Benchmark for BaMnF4 (Cmc21)

Volume
- lab: 15.93 Å³/atom (255 K, diffraction)
- lab: 16.13 Å³/atom (296 K, diffraction)
- lab: 15.93 Å³/atom (245 K, diffraction)
- calculated, LDA: 14.65 Å³/atom
- calculated, optB86b-vdW: 15.78 Å³/atom
- calculated, HSE06: 16.21 Å³/atom
- calculated, BEEF-vdW: 17.07 Å³/atom
- calculated, revPBE: 17.36 Å³/atom
- calculated, GGA-PBE: 16.52 Å³/atom
- calculated, GGA-PBEsol: 15.58 Å³/atom
- calculated, r2SCAN+rVV10: 15.5 Å³/atom
- calculated, r²SCAN: 15.84 Å³/atom
- calculated, rev-vdW-DF2: 15.89 Å³/atom
- calculated, PBE0: 16.18 Å³/atom
- calculated, AM05: 15.98 Å³/atom
- calculated, MACE-MPA-0 (machine-learned potential): 17.1 Å³/atom
- calculated, BLYP: 17.08 Å³/atom

Density
- lab: 4.59 g/cm³
- lab: 4.634 g/cm³ (orthorhombic, single crystal, 298 K, X-ray lattice constants)
- lab: 4.66 g/cm³ (single crystal, X-ray density, single-crystal X-ray diffraction)
- lab: 4.72 g/cm³ (orthorhombic, direct measurement)
- calculated, r²SCAN: 4.68 g/cm³
- calculated, GGA-PBE: 4.49 g/cm³
- calculated, r2SCAN+U: 4.66 g/cm³
- calculated, r2SCAN+rVV10: 4.79 g/cm³
- calculated, r2SCAN+U+rVV10: 4.76 g/cm³

Néel temperature
- lab: 26 K
- lab: 25 K (BaMnF4 type, AFMR and ESR)
- lab: 25.6 K (antiferromagnetic resonance)
- calculated, r2SCAN+U fit to orders, Monte Carlo: 23 K
- calculated, r2SCAN+U: 23 K

Curie-Weiss temperature
- lab: -40 K
- calculated, r2SCAN+U fit to orders: -60 K
- calculated, r2SCAN+U: -60 K